* Au7Ag in Fm-3m: PET-OMat-S (machine-learned potential) bulk modulus B 127 GPa
* In4P3As in Pm: PET-MAD-S 1.6+D3(BJ) (machine-learned potential) bulk modulus B 65 GPa
* cadmium(II) selenide (CdSe) in P63/mmc: DFT (PBEsol) bulk modulus B 70 GPa; vs observed: CdSe (P63mc): bulk modulus 55 GPa
* AuPdGe2 in Pmn21: PET-OMAD-S (machine-learned potential) bulk modulus B 120 GPa
* ilmenite-type magnesium metagermanate in R-3: r2SCAN+rVV10 bulk modulus B 192 GPa; vs observed: bulk modulus 187 GPa (ilmenite)
* ZrHf2Lu in Pmm2: DFT (r2SCAN) bulk modulus B 89 GPa
* PbTiO3 in Pm-3m, on the lattice of PbHfO3: PET-OMat-S (machine-learned potential) bulk modulus B 91 GPa; vs observed: unstrained PbTiO3 (P4mm): bulk modulus 81.56 GPa
* B2 AlSc: PET-OMAD-S (machine-learned potential) bulk modulus B 74 GPa
* AlGa2YN4 in Cm: PET-MAD-S 1.6 (machine-learned potential) bulk modulus B 161 GPa
* TiMoN2 in R-3m: PET-OMat-S (machine-learned potential) bulk modulus B 313 GPa
* Zn5CdO6 in P3m1, in the unit cell of MgZn5O6: MACE-MPA-0 (machine-learned potential) bulk modulus B 157 GPa
* Pb11Si in P1: PET-OMat-S (machine-learned potential) bulk modulus B 37 GPa
* SnCSi6 in R3m: PET-MAD-S 1.6 (machine-learned potential) bulk modulus B 96 GPa
* CuPtIr in P3m1: PET-OMat-S (machine-learned potential) bulk modulus B 233 GPa
* α-zinc dichloride: MACE-MPA-0 (machine-learned potential) bulk modulus B 7 GPa; vs observed: ZnCl2 (distorted CdI2 type): bulk modulus 45 GPa (high-pressure form)
* elemental selenium (Se) in Pm-3m: DFT (r2SCAN) bulk modulus B 77 GPa; vs observed: Se (P3121): bulk modulus 8.3 GPa (298 K)
* CSi2 in I-4m2: MACE-MPA-0 (machine-learned potential) bulk modulus B 143 GPa
* AlTiIn2SbAs3 in Cm: MACE-MPA-0 (machine-learned potential) bulk modulus B 39 GPa
* InGaAlP3 in P3m1: DFT (PBEsol) bulk modulus B 78 GPa
* K4GeCS6 in P-62m: PET-MAD-S 1.6 (machine-learned potential) bulk modulus B 22 GPa
* In2AsSb in P3m1, in the unit cell of In2PSb: PET-OMat-S (machine-learned potential) bulk modulus B 52 GPa
* CdMgSe2 in P3m1: DFT (LDA) bulk modulus B 54 GPa
* K2Rb2Se3S3 in Cm: PET-MAD-S 1.6 (machine-learned potential) bulk modulus B 16 GPa
* magnesium germanium nitride (MgGeN2) in R3m: DFT (PBEsol) bulk modulus B 139 GPa
* In2YN3 in P-3m1: PET-MAD-S 1.6 (machine-learned potential) bulk modulus B 167 GPa
* GaBi2ScO6 in R-3: MACE-MPA-0 (machine-learned potential) bulk modulus B 96 GPa
* Fe4MnW in P63mc: SevenNet-0 (machine-learned potential) bulk modulus B 191 GPa
* Cu3Au-type Zn3Mn: DFT (r2SCAN) (remark: not the ground state; doubtful) bulk modulus B 91 GPa
* Ru3MnB2C2 in P-6m2: SevenNet-l3i5 (machine-learned potential) bulk modulus B 264 GPa
* TlKBr2 in P-3m1: SevenNet-l3i5 (machine-learned potential) bulk modulus B 15 GPa
* ScIn3N4 in P3m1: DFT (PBEsol) bulk modulus B 139 GPa
* InGaAsSb in Pmm2: DFT (PBE) bulk modulus B 46 GPa